Computed values

MgSnO3 (Pm-3m) / r2SCAN0 / calculated band-gap energy 3.71 eV; vs measured: MgSnO3 (phase not stated): optical gap 3.38 eV (film, direct allowed, spray-deposited from 1:1 Mg:Sn solution, annealed at 500 C, Tauc plot)
ordered Ga0.5Al0.5As (Cm), under uniaxial strain of -0.75% in the [100] direction / PBEsol / E_strained − E_unstrained 0.509 meV atom⁻¹ / uniaxial stress σ (positive in tension) -0.933 GPa
Ni2V2Ta2O9 (P-3c1) / r2SCAN / net spin moment 0.00 μ_B/atom
La3TiO6 (P-62m) / SevenNet-l3i5 (machine-learned potential) / bulk elastic modulus 85 GPa
ordered Cd0.2Zn0.8S (R3m) / PET-OMAD-S (machine-learned potential) / lowest optical-branch frequency at the BZ center (negative for an imaginary mode) 37.91 cm⁻¹
Pt3Cd3In2 (Pmm2) / PBE (remark: doubtful: it includes the strain energy of another functional's geometry) / ΔH_f -0.18 eV atom⁻¹
ordered Sn0.25Ge0.75S (Pm) / PBEsol / calculated band-gap energy 0.89 eV; vs measured: Sn0.25Ge0.75S (Pnma): band gap 1.4 eV (nanostructure, diffuse reflectance)
CSi7 (Pm) / PBE / DOS within ~0.2 eV of E_F 0.074 states/eV per atom
NiPd3Ge4 (Pm), (001) plane strained biaxially by +1.2% / PBE / DOS within ~0.2 eV of E_F 0.275 states/eV per atom / E_strained − E_unstrained 2.190 meV atom⁻¹ / direction-averaged in-plane stress σ_ip (positive for tension) 1.831 GPa
WReO6 (I4/mmm) / PBEsol / density 7.125 g/cc / average distance from each atom to its closest neighbor 1.884 Å
YPdSn (F-43m) / LDA / V/N 22.8 Å³/atom
Ba2LaPO6 (Fm-3m) / SevenNet-0 (machine-learned potential) / modulus of rigidity (Hill average) 57.53 GPa / E_VRH 152.0 GPa / Poisson's ratio (Voigt–Reuss–Hill average) 0.321 / polycrystalline longitudinal elastic wave velocity v_l 5.905 km s⁻¹ / polycrystalline transverse sound velocity 3.034 km s⁻¹ / θ_D from the mean sound velocity 416.2 K
InAlO3 (R-3c) / PBE / electron band mass 0.28 mₑ
NiAs-type TiSb / r2SCAN+rVV10 / DOS within ~0.2 eV of E_F 0.855 states/eV per atom
Bi3SbTe6 (R3m) / r2SCAN (remark: doubtful: it includes the strain energy of another functional's geometry) / ΔH_f -0.22 eV atom⁻¹
RuCuAl6 (P-6m2) / LDA / V/N 14.8 Å³/atom